Computed values

When ZnTe in F-43m (-1.2% biaxial strain in the (001) plane) is calculated with revPBE+D3(BJ), the volume is 27.2 Å³ per atom. As measured, unstrained ZnTe (F-43m) has a volume of 28.22 Å³/atom (diffraction).

We ran r2SCAN meta-GGA on trigonal Mg3SbBi in P3m1 (biaxially strained by -1.6% in the (0001) plane) and found that its volume is 26.4 Å³ per atom.